Calculated properties

## Mg5ZnO6 (C2/m)
DFT (PBE) results
lattice parameter along the a axis: 13.14 Å
lattice parameter b: 3.019 Å
lattice constant c: 6.032 Å
volumetric mass density: 4.033 g/cm^3
average nearest-neighbor distance: 2.124 Å
β (conventional cell): 103.3 deg

## orthorhombic CSi₇ (Amm2), Al on the Si site (Al_Si) (site 5 of 5), substitution level 1/28
DFT (PBE) results
lattice parameter along the a axis: 3.656 Å
lattice parameter b: 7.371 Å
lattice constant c: 10.52 Å
average distance from the dopant site to its 4 nearest neighbors: 2.368 Å
atomic volume change ΔΩ/Ω0: 0.358 %

## α-copper indium diselenide, Ga on the In site (Ga_In), substitution level 1/8
r2SCAN meta-GGA results
lattice parameter along the a axis: 5.781 Å
lattice constant c: 11.60 Å
average distance from the dopant site to its 4 nearest neighbors: 2.460 Å
atomic volume change ΔΩ/Ω0: -1.453 %

## CaPd2As2, (100) film, about 9 Å thick (on the ordered crystal's own axes)
DFT (PBEsol) results
lattice parameter along the a axis: 4.285 Å
lattice parameter b: 10.15 Å
average nearest-neighbor distance: 2.568 Å
geometric thickness (center to center of the outermost atoms): 6.901 Å

## hexagonal HfN₂Ta (P-6m2)
DFT (PBE) results
lattice parameter along the a axis: 3.043 Å
lattice constant c: 5.572 Å
volumetric mass density: 14.40 g/cm^3
average nearest-neighbor distance: 2.228 Å
shortest interatomic distance: 2.214 Å

## trigonal SSeZn₂ (P3m1), As on the S site (As_S), +1% biaxial strain in the (0001) plane, 1/9 doping
DFT (PBE) results
lattice parameter along the a axis: 3.985 Å
lattice constant c: 6.474 Å
average distance from the dopant site to its 4 nearest neighbors: 2.422 Å
atomic volume change ΔΩ/Ω0: 0.484 %

## delafossite CoO₂Pd
DFT (PBE) results
lattice parameter along the a axis: 2.862 Å
lattice constant c: 17.84 Å
observed: a = 2.83, c = 17.745 Å (3R delafossite, powder X-ray diffraction)

## monoclinic B₃InP₂Sb₂ (Pm), Se on the Sb site (Se_Sb) (3-fold site), x_Se = 12.5%
DFT (PBE) results
lattice parameter along the a axis: 5.496 Å
lattice parameter b: 3.322 Å
lattice constant c: 8.329 Å
average distance from the dopant site to its 2 nearest neighbors: 2.018 Å
atomic volume change ΔΩ/Ω0: -0.367 %